PET-OMat-S (machine-learned potential) predicts that monoclinic GeMoSi$_5$Ti$_2$ [Cm] has a Voigt–Reuss–Hill shear modulus of 90.04 GPa and a Young's modulus (Voigt–Reuss–Hill average) of 222.8 GPa. MACE-MPA-0 (machine-learned potential) predicts that hexagonal ordered Si$_{0.5}$Sn$_{0.5}$ [P-6m2] has a Voigt–Reuss–Hill shear modulus of 22.03 GPa, a Young's modulus (Voigt–Reuss–Hill average) of 58.61 GPa, a c$_{11}$ of 84.77 GPa, a c$_{12}$ of 47.26 GPa, a c$_{13}$ of 33.06 GPa and a c$_{33}$ of 122.6 GPa. SevenNet-0 (machine-learned potential) gives trigonal ordered CdS$_{0.5}$Te$_{0.5}$ [P3m1] a Voigt–Reuss–Hill shear modulus of 10.25 GPa, a Young's modulus (Voigt–Reuss–Hill average) of 28.25 GPa, a c$_{11}$ of 51.79 GPa, a c$_{12}$ of 33.00 GPa, a c$_{13}$ of 29.22 GPa and a c$_{33}$ of 61.99 GPa. SevenNet-0 (machine-learned potential) predicts that tetragonal BaO$_4$RuSr [I4mm] has a Voigt–Reuss–Hill shear modulus of 37.85 GPa, a Young's modulus (Voigt–Reuss–Hill average) of 100.7 GPa, a c$_{11}$ of 132.7 GPa, a c$_{12}$ of 72.42 GPa, a c$_{13}$ of 79.29 GPa and a c$_{33}$ of 176.0 GPa. SevenNet-l3i5 (machine-learned potential) gives monoclinic HfN$_3$Nb$_2$ [C2/m] a Voigt–Reuss–Hill shear modulus of 87.18 GPa, a Young's modulus (Voigt–Reuss–Hill average) of 235.5 GPa, a Poisson's ratio (Voigt–Reuss–Hill average) of 0.351, a speed of sound (longitudinal, polycrystalline) of 6.172 km/s, an isotropic aggregate V$_S$ of 2.959 km/s and a Debye characteristic temperature from elastic data of 441.5 K. MACE-MPA-0 (machine-learned potential) gives rhombohedral BiO$_2$Rb [R-3m] a Voigt–Reuss–Hill shear modulus of 34.43 GPa, a Young's modulus (Voigt–Reuss–Hill average) of 87.71 GPa, a c$_{11}$ of 120.7 GPa, a c$_{12}$ of 42.38 GPa, a c$_{13}$ of 36.50 GPa and a c$_{33}$ of 110.4 GPa. MACE-MPA-0 (machine-learned potential) predicts that CoNiSn8 [C222] has a Voigt–Reuss–Hill shear modulus of 23.10 GPa, a Young's modulus (Voigt–Reuss–Hill average) of 61.63 GPa, a Poisson's ratio (Voigt–Reuss–Hill average) of 0.334, a speed of sound (longitudinal, polycrystalline) of 3.464 km/s, an isotropic aggregate V$_S$ of 1.730 km/s and a Debye characteristic temperature from elastic data of 203.3 K. MACE-MPA-0 (machine-learned potential) predicts that trigonal AgCo [P-3m1] has a Voigt–Reuss–Hill shear modulus of 44.26 GPa, a Young's modulus (Voigt–Reuss–Hill average) of 118.5 GPa, a c$_{11}$ of 196.4 GPa, a c$_{12}$ of 108.7 GPa, a c$_{13}$ of 69.57 GPa and a c$_{33}$ of 218.4 GPa. PET-OMat-S (machine-learned potential) gives orthorhombic MnSi$_2$W [Amm2] a Voigt–Reuss–Hill shear modulus of 75.47 GPa, a Young's modulus (Voigt–Reuss–Hill average) of 201.0 GPa, a Poisson's ratio (Voigt–Reuss–Hill average) of 0.332, a speed of sound (longitudinal, polycrystalline) of 5.666 km/s, an isotropic aggregate V$_S$ of 2.842 km/s and a Debye characteristic temperature from elastic data of 402.5 K. PET-OMat-S (machine-learned potential) predicts that rock-salt InN [Fm-3m] has a Voigt–Reuss–Hill shear modulus of 90.39 GPa, a Young's modulus (Voigt–Reuss–Hill average) of 225.9 GPa, an energy relative to wurtzite of 217.6 meV/atom, a Poisson's ratio (Voigt–Reuss–Hill average) of 0.249, a speed of sound (longitudinal, polycrystalline) of 5.758 km/s and an isotropic aggregate V$_S$ of 3.327 km/s. MEAM (force field) gives hcp Al [P6$_3$/mmc] a Voigt–Reuss–Hill shear modulus of 32.17 GPa, a Young's modulus (Voigt–Reuss–Hill average) of 84.84 GPa, a c$_{11}$ of 129.4 GPa, a c$_{12}$ of 60.14 GPa, a c$_{13}$ of 49.89 GPa and a c$_{33}$ of 124.8 GPa. Experimentally, Al (Fm-3m) has a shear modulus of 26 GPa (typical value) and a Young's modulus of 69 GPa (bulk). SevenNet-l3i5 (machine-learned potential) predicts that InLiO [P4/mmm] has a Voigt–Reuss–Hill shear modulus of 51.64 GPa, a Young's modulus (Voigt–Reuss–Hill average) of 128.8 GPa, a c$_{11}$ of 174.4 GPa, a c$_{12}$ of 20.92 GPa, a c$_{13}$ of 25.66 GPa and a c$_{33}$ of 295.2 GPa. PET-OMat-S (machine-learned potential) gives In4GaAlSb6 [Pm] a Voigt–Reuss–Hill shear modulus of 19.09 GPa, a Young's modulus (Voigt–Reuss–Hill average) of 49.02 GPa, a Poisson's ratio (Voigt–Reuss–Hill average) of 0.284, an empirical Vickers hardness estimate of 2.882 GPa, a speed of sound (longitudinal, polycrystalline) of 3.493 km/s and an isotropic aggregate V$_S$ of 1.918 km/s. SevenNet-0 (machine-learned potential) predicts that hexagonal LiNbS$_2$ [P-6m2] has a Voigt–Reuss–Hill shear modulus of 18.56 GPa, a Young's modulus (Voigt–Reuss–Hill average) of 50.67 GPa, a maximum phonon frequency at Γ (simulation cell) of 376.8 cm-1, an energy per atom referenced to the P63/mmc atomic arrangement of 290.6 meV/atom, a Poisson's ratio (Voigt–Reuss–Hill average) of 0.365 and a speed of sound (longitudinal, polycrystalline) of 4.535 km/s. RPBE gives sphalerite SeZn a Voigt–Reuss–Hill shear modulus of 26.64 GPa, a Young's modulus (Voigt–Reuss–Hill average) of 69.57 GPa and a c$_{44}$ of 37.64 GPa. Measurements on it find a shear modulus of 28.9 GPa (polycrystal, ultrasonic pulse-echo overlap), a Young's modulus of 68.9 GPa (CVD material) and a C44 of 44.1 GPa (cubic ZnS structure). PET-OMat-S (machine-learned potential) gives tetragonal B$_8$C$_4$GdLa [I4/mmm] a Voigt–Reuss–Hill shear modulus of 81.12 GPa, a Young's modulus (Voigt–Reuss–Hill average) of 215.7 GPa, a c$_{11}$ of 278.6 GPa, a c$_{12}$ of 227.9 GPa, a c$_{13}$ of 79.86 GPa and a c$_{33}$ of 578.6 GPa. PET-OMat-S (machine-learned potential) predicts that orthorhombic AlCuNi [Pmmm] has a Voigt–Reuss–Hill shear modulus of 48.86 GPa, a Young's modulus (Voigt–Reuss–Hill average) of 128.3 GPa, a Poisson's ratio (Voigt–Reuss–Hill average) of 0.313, a speed of sound (longitudinal, polycrystalline) of 5.593 km/s, an isotropic aggregate V$_S$ of 2.917 km/s and a Debye characteristic temperature from elastic data of 399.5 K. PET-MAD-S 1.6 (machine-learned potential) predicts that trigonal AlF$_6$LiMg [P312] has a Voigt–Reuss–Hill shear modulus of 59.36 GPa, a Young's modulus (Voigt–Reuss–Hill average) of 146.6 GPa, a c$_{11}$ of 168.1 GPa, a c$_{12}$ of 54.35 GPa, a c$_{13}$ of 57.78 GPa and a c$_{33}$ of 152.8 GPa. LDA predicts that cubic C$_7$Si [P-43m] has a Voigt–Reuss–Hill shear modulus of 365.9 GPa, a Young's modulus (Voigt–Reuss–Hill average) of 821.1 GPa, a c$_{11}$ of 765.9 GPa, a c$_{12}$ of 160.0 GPa and a c$_{44}$ of 415.1 GPa. PET-OMAD-S (machine-learned potential) predicts that tetragonal Ag$_3$Ga$_3$TaY [P-4m2] has a Voigt–Reuss–Hill shear modulus of 40.91 GPa, a Young's modulus (Voigt–Reuss–Hill average) of 107.9 GPa, a c$_{11}$ of 135.7 GPa, a c$_{12}$ of 69.78 GPa, a c$_{13}$ of 85.30 GPa and a c$_{33}$ of 141.4 GPa. PBE+D3 predicts that tetragonal ordered CsI$_{0.5}$Br$_{0.5}$ [P4/mmm] has a Voigt–Reuss–Hill shear modulus of 6.89 GPa, a Young's modulus (Voigt–Reuss–Hill average) of 17.28 GPa, a c$_{11}$ of 24.56 GPa, a c$_{12}$ of 5.32 GPa and a c$_{13}$ of 5.50 GPa. SevenNet-0 (machine-learned potential) predicts that hexagonal C$_3$Si$_2$Zr [P6$_3$mc] has a Voigt–Reuss–Hill shear modulus of 67.18 GPa, a Young's modulus (Voigt–Reuss–Hill average) of 180.8 GPa, a c$_{11}$ of 311.9 GPa, a c$_{12}$ of 124.9 GPa, a c$_{13}$ of 125.4 GPa and a c$_{33}$ of 392.5 GPa. PET-OMat-S (machine-learned potential) predicts that trigonal CdHgSeTe [P3m1] has a Voigt–Reuss–Hill shear modulus of 13.90 GPa, a Young's modulus (Voigt–Reuss–Hill average) of 37.08 GPa, a c$_{11}$ of 57.69 GPa, a c$_{12}$ of 31.23 GPa, a c$_{13}$ of 23.12 GPa and a c$_{33}$ of 63.86 GPa. PBE+D3(BJ) predicts that hexagonal GaTe [P63/mmc] has a Voigt–Reuss–Hill shear modulus of 17.14 GPa, a Young's modulus (Voigt–Reuss–Hill average) of 42.32 GPa, a c$_{11}$ of 72.51 GPa, a c$_{12}$ of 19.28 GPa, a c$_{13}$ of 9.64 GPa and a c$_{33}$ of 34.95 GPa.